Calculated properties

r²SCAN gives the Ca3YO4(1 1 0) surface (Cmmm, #65) a work function of 3.43 eV. r²SCAN gives LaPd4Ag (Cmmm, #65) a bulk modulus of 127 GPa. rev-vdW-DF2 gives Ag2Te (P-3m1, #164) a formation energy of 0.13 eV per atom. In experiments on Ag2Te (P21/c), the formation enthalpy is -37.3 kJ/mol, or -0.129 eV per atom. Boltzmann equation in r²SCAN gives VBO4 (I41/amd) (temperature: 300) a mean lattice thermal conductivity in r2SCAN at 300 K of 36.8 W/(m K), a lattice thermal conductivity in its worst direction at 300 K by the Boltzmann equation in r2SCAN of 32.56 W/(m K), a ratio of the best direction's lattice thermal conductivity to the worst's at 300 K by the Boltzmann equation in r2SCAN of 1.39, a mean width of the phonons, as a share of their frequency, at 300 K by the Boltzmann equation in r2SCAN of 0.70 % and a share of the lattice thermal conductivity that is tunnelling between modes at 300 K by the Boltzmann equation in r2SCAN of 1.68 %. r²SCAN gives LiSc3O3 (Pm-3m, #221) a volume of 12.0 Å³ per atom. r²SCAN gives VGe2 (P6222) a largest atomic moment of 0.43 μB, a magnetisation of 0.11 T, a size of the spin polarisation at Fermi level of 34 % and a lead of parallel spins over the best other order of 7 meV per magnetic atom. r²SCAN+rVV10 gives Li5Sn2Bi (P4/mmm, #123) a width of the hyperbolic range of photon energy of 0.00 eV, a chroma C* of 8, a lightness L* of 78, a redness a* of 0.00, a yellowness b* of 8 and a least plasma energy over polarisations of 5.24 eV. Boltzmann equation in r²SCAN predicts that GdNbO4 (C2/c) (remark: without scattering by spins) has a ratio of the best direction's lattice thermal conductivity to the worst's at 300 K by the Boltzmann equation in r2SCAN of 1.34, a lattice thermal conductivity in its worst direction at 300 K by the Boltzmann equation in r2SCAN of 3.85 W/(m K) and a mean lattice thermal conductivity at 300 K by the Boltzmann equation in r2SCAN of 4.63 W/(m K).